DFT results

Within r²SCAN, Pb_Zr (next to 6 N) in Zr3HfCN3 (#99) (1 out of 12) is found to have a lattice constant a of 3.283 Å, a lattice constant c of 9.298 Å, a mean distance from the doped site to its 6 nearest neighbours of 2.460 Å and a change in volume per atom of 2.754 %.

Cd_Zn in intermetallic Hf3PtCu2Zn3 (#189) (11.1% Cd doping) was studied in r²SCAN, where its lattice constant a equals 6.898 Å, its lattice constant c equals 3.575 Å, its mean distance from the doped site to its 4 nearest neighbours equals 2.662 Å and its change in volume per atom equals 1.270 %.

the calcium indium germanide Ca3In4Ge2 (#157) was studied in r²SCAN, where its lattice constant a equals 7.605 Å and its lattice constant c equals 4.538 Å.

P_Se (site 2 of 4) in ZnCd5Se4Te2 (#156) (1 out of 16) was studied in r²SCAN, where its lattice constant a equals 4.350 Å, its lattice constant c equals 21.72 Å, its mean distance from the doped site to its 4 nearest neighbours equals 2.417 Å and its change in volume per atom equals -0.704 %.

Within r²SCAN, VNi2Ga (Fm-3m) is found to have a lattice constant a of 5.744 Å, a density of 8.345 g/cm³, a mean distance to the nearest neighbour of 2.487 Å and a mean distance from Ni to its 8 nearest neighbours of 2.487 Å. Experiment gives VNi2Ga (Fm-3m) a = 5.806 Å (diffraction).

Within r²SCAN, Ag13In3 (Amm2) is found to have a lattice constant a of 8.373 Å, a lattice constant b of 8.179 Å and a lattice constant c of 8.483 Å.

Within HSE, Pb substituting for Si in high-pressure clinoenstatite (MgSiO3) (C2/c) (1 in 8) is found to have a lattice constant a of 9.596 Å, a lattice constant b of 8.947 Å, a lattice constant c of 5.101 Å, a mean distance from the doped site to its 4 nearest neighbours of 2.026 Å and a change in volume per atom of 4.520 %.

Pt_Ge in GeS2 (germanium disulfide) (#122) (1 out of 10) was studied in r²SCAN, where its lattice constant a equals 5.796 Å, its lattice constant c equals 8.680 Å, its mean distance from the doped site to its 4 nearest neighbours equals 2.277 Å and its change in volume per atom equals 0.712 %.